compound, symmetry, case, theory, remark, result, experimental value
TiP-type zirconium monoarsenide, P63/mmc, "Pb atom occupying an As lattice site (site 2 of 2), 1/16 substitution", r2SCAN meta-GGA, -, DOS within ~0.4 eV of EF 0.355 states/eV per atom, -
MoWTe4, P-6m2, "neutral Te vacancy (next to 3 W), 24-atom cell", rev-vdW-DF2, -, average outward relaxation of the first-neighbor shell around the defect -0.191 angstrom; greatest distance moved by any host atom 0.237 angstrom, -
Ta3Ti (110) surface, Fm-3m, thickness t = 4.7 Å, DFT (PBE), -, DOS within ~0.2 eV of EF 1.350 states/eV per atom, -
Al2InSSe2, -, 2D form, PBE+D3(BJ), doubtful, ionization potential (IP) 5.72 eV, -
zinc-blende BP, F-43m, -, DFT (PBEsol), -, formation energy from the elements -0.44 eV per atom, "formation enthalpy -27.6 kcal/mol (cubic, 298 K)"
B2 ScAg, Pm-3m, "(110) surface, 14.4 Å film", r2SCAN+rVV10, -, DOS within ~0.2 eV of EF 0.889 states/eV per atom, -
O6SnSr2Ti (100) surface, I4/m, thickness t = 5.6 Å, r2SCAN meta-GGA, -, conduction band minimum below the vacuum level 2.04 eV, -
SnMoS4, Cm, "sheet, 2 layers", PBE+D3(BJ), -, workfunction 5.89 eV, -
HfMg2O6Si, R3, -, PBE0@PBE, -, computed largest Eg near the Fermi energy 7.579 eV; computed energy of the lowest unoccupied state relative to the highest occupied state 7.579 eV, -
marcasite-type RuTe2, Pnnm, "(010) surface, 16.0 Å film", r2SCAN meta-GGA, -, ionization potential (IP) 4.70 eV, -
Cd6Se5Te, R3, "neutral Se vacancy defect (site 3 of 3), 24-atom supercell, referenced to the pure elements", r2SCAN meta-GGA, doubtful: it includes the strain energy of another functional's geometry, ΔEf 2.84 eV, -
CdCu2GeTe4, C2, "P atom occupying a Te lattice site (site 1 of 2), doped at 1 in 20, biaxially strained by +0.75% in the (110) plane", PBE+rVV10L, doubtful: it includes the strain energy of another functional's geometry, ΔE_sub 0.66 eV, -
GeSiO4, P21/c, "(001) surface, 4.7 Å film", PBE+D3(BJ), -, computed band gap Eg 4.34 eV, -
germanium phosphide (GeP), -, 2D form, DFT (PBE), -, conduction band minimum below the vacuum level 4.05 eV, -
Ga2AlAs2Sb, I-4m2, "(100) surface, 4.2 Å film", DFT (PBE), -, average nearest-neighbor distance ⟨dNN⟩ 2.473 angstrom; extent of the slab's atomic coordinates along the surface normal 3.193 angstrom; minimum atomic pair distance r_min 2.421 angstrom, -
Ge2HfPt (010) surface, Pmn21, thickness t = 11.7 Å, PET-OMAD-S (machine-learned potential), -, surface energy γ 1.33 J/m^2, -
C6NbSi5, P3m1, "B atom occupying a C lattice site (site 4 of 6), 1/24 substitution", r2SCAN meta-GGA, -, DOS within ~0.4 eV of EF 0.204 states/eV per atom, -
ordered W0.25Mo0.75 (0001) surface, R-3m, thickness t = 4.6 Å, r2SCAN meta-GGA, doubtful: it includes the strain energy of another functional's geometry, surface energy γ 3.29 J/m^2, -
dibarium nitride (Ba2N), R-3m, "(11-20)-oriented surface, thickness t = 6.0 Å", DFT (PBE), -, computed band gap Eg 0.00 eV, "bulk Ba2N (R-3m): band gap 0 eV (metallic, no gap)"
SnHfO4, I41md, "(110) surface, 4.8 Å film", DFT-LDA, doubtful: it includes the strain energy of another functional's geometry, surface energy γ 1.59 J/m^2, -
In4SSe2Te, Pm, -, PBE+D3(BJ), -, average electron effective mass 0.08 m_e, -
zirconia (ZrO2), Pnma, "(001)-oriented surface, thickness t = 19.4 Å", HSEsol, -, computed band gap Eg 5.36 eV, ZrO2 (phase not stated): band gap 5.8 eV (gate oxide)
ordered GaTe0.5Se0.5, -, 2D form, r2SCAN meta-GGA, doubtful, ionization potential (IP) 5.29 eV, -
Al5GaN6, P3m1, "Se atom occupying a N lattice site (site 5 of 6), 1/24 substitution", DFT (PBEsol), -, lattice parameter a 3.141 angstrom; lattice constant c 15.44 angstrom; average bond length at the dopant site (4 nearest neighbors) 2.295 angstrom; change in average atomic volume 3.399 %, -